HSE06@PBE run on SnSiO4 in I41md finished: calculated electronic band gap = 4.0 eV
PBEsol run on Ti3Mo3Al2C4 (titanium molybdenum aluminum carbide) in P3m1 finished: N(E) within ~0.4 eV of E_F = 0.493 states/eV per atom
rev-vdW-DF2 run on MoSeTe in P63mc, at 4 gigapascals finished: unit-cell parameter a = 3.367 angstrom, c-axis length = 12.95 angstrom, ρ = 7.904 g cm⁻³, average nearest-neighbour interatomic distance = 2.592 angstrom, smallest first-neighbour distance of molybdenum = 2.534 angstrom, maximum first-shell Mo–neighbour separation r_max = 2.707 angstrom
PBE run on ScPb2SbO6 in Fm-3m finished: electron effective mass = 0.31 m_e
PET-OMAD-S (machine-learned potential) run on WMo5N6 in C2/m (remark: without LO-TO splitting) finished: highest optical phonon frequency at Γ = 629 cm⁻¹
r²SCAN run on Pt3Ag intermetallic in Pm-3m, cell parameters taken from Pt3Sn finished: N(E) within ~0.2 eV of E_F = 0.933 states/eV per atom, average v_F = 4.150 10⁵ m/s
PBE+U run on Ni2SeO4 in P4122 finished: atomic volume = 12 Å³/atom
GW (G0W0@PBE) run on cubic SrF2 in Fm-3m, -0.75% biaxial strain in the (001) plane finished: calculated electronic band gap = 10.3 eV
MS2 run on rock salt ZrN in Fm-3m finished: N(E) within ~0.2 eV of E_F = 0.332 states/eV per atom, average v_F = 10.22 10⁵ m/s
PET-MAD-S 1.6+D3(BJ) (machine-learned potential) run on Pb3ZnS3Se in Pm (remark: without LO-TO splitting) finished: highest optical phonon frequency at Γ = 292 cm⁻¹
HSEsol run on YTaO4 in P-4m2, at 6 GPa finished: calculated electronic band gap = 3.9 eV; vs experimental value: YTaO4 (phase not stated) at ambient pressure: optical gap 5.0 eV (luminescence excitation spectrum)
PET-OMAD-S (machine-learned potential) run on wurtzite InN in P63mc finished: elastic stiffness constant C44 = 43.53 GPa, VRH Poisson's ratio = 0.331, Vickers hardness (empirical model) = 7.419 GPa, polycrystalline longitudinal sound velocity = 5.319 km s⁻¹, speed of sound (shear waves, polycrystal) = 2.671 km s⁻¹, elastic Debye temperature θ_D = 357.5 K; vs experimental value: Vickers hardness 11.2 GPa, Debye temperature 660 K (298 K); InN (P63mc): C44 55 GPa (film, grazing-incidence inelastic x-ray scattering)